Simulation summary

With r²SCAN+rVV10, we obtain for CdCsCuS₂ (#119) an atomic volume of 24.1 A^3/atom. Calculations on B₄RhRu₃Ta₂ (#1) with r2SCAN yield an atomic volume of 11.2 A^3/atom. Calculations on BiMg₂O₆V (#63) with r2SCAN yield an atomic volume of 13.3 A^3/atom. With r²SCAN+D4, we obtain for Br₂FLi₆N (#225) an atomic volume of 13.7 A^3/atom. Calculations on inverse perovskite AuK₃O with r²SCAN+rVV10 yield an atomic volume of 27.8 A^3/atom. When it is measured, the volume is 28.78 Å³/atom (diffraction). Calculations on KP₃Th₂ (#164) with r2SCAN yield an atomic volume of 28.8 A^3/atom. With r2SCAN, we obtain for Mo2C (P-31m) an atomic volume of 12.4 A^3/atom. With r2SCAN, we obtain for Ti2MoB2 (Cmmm) an atomic volume of 11.5 A^3/atom. Calculations on Co₂Ge₂Li₃ (#166) with r2SCAN yield an atomic volume of 12.8 A^3/atom. With r2SCAN, we obtain for GaMg₂ (#141) an atomic volume of 19.5 A^3/atom. When GaMg2 (P-62c) is measured, the volume is 20.15 Å³/atom (diffraction). With r²SCAN+rVV10, we obtain for KGe2Br5 (I4/mcm) an atomic volume of 29.4 A^3/atom. With r²SCAN+rVV10, we obtain for CsHgI₃ (#25) an atomic volume of 42.7 A^3/atom. With r2SCAN, we obtain for TlY2Te3 (P-3m1) an atomic volume of 32.9 A^3/atom. Calculations on SrAcTl2 (Fm-3m) with r2SCAN yield an atomic volume of 34.4 A^3/atom. Calculations on SbSeI (Pnma) with r²SCAN+rVV10 yield an atomic volume of 33.9 A^3/atom. Experimentally, it has a volume of 31.15 Å³/atom (diffraction). Calculations on CuLi₂Si (#194) with PBE yield an atomic volume of 14.9 A^3/atom.